[PBEsol] palladium (Fm-3m): room-temperature resistivity = 8.2 μΩ-cm [expt.: resistivity 10.8 μΩ cm (293 K)]
[PBEsol] hexagonal WC (P-6m2), +2.25% biaxial strain in the (10-10) plane: room-temperature resistivity = 12.4 μΩ-cm [expt.: unstrained WC (P-6m2): resistivity 19.2 μΩ cm (printed as conductivity)]
[PBEsol] B2 MgAu: room-temperature resistivity = 5.7 μΩ-cm
[PBEsol] GaLi (Fd-3m) (remark: doubtful): room-temperature resistivity = 36.2 μΩ-cm
[PBEsol] WC-type NbN (P-6m2), +2% biaxial strain in the (11-20) plane (remark: doubtful): room-temperature resistivity = 31.4 μΩ-cm [expt.: unstrained NbN (fcc, Fm-3m): resistivity 78 μΩ cm]
[r²SCAN] fluorite-type lutetium dihydride, +1.5% biaxial strain in the (001) plane: room-temperature resistivity = 14.7 μΩ-cm [expt.: unstrained LuH2 (cubic fluorite, Fm-3m): resistivity 9.3 μΩ cm (295 K, four-probe resistivity)]
[r²SCAN] Ga2Li3 (R-3m): room-temperature resistivity = 12.4 μΩ-cm
[r²SCAN] SrAl4 (I4/mmm): room-temperature resistivity = 23.3 μΩ-cm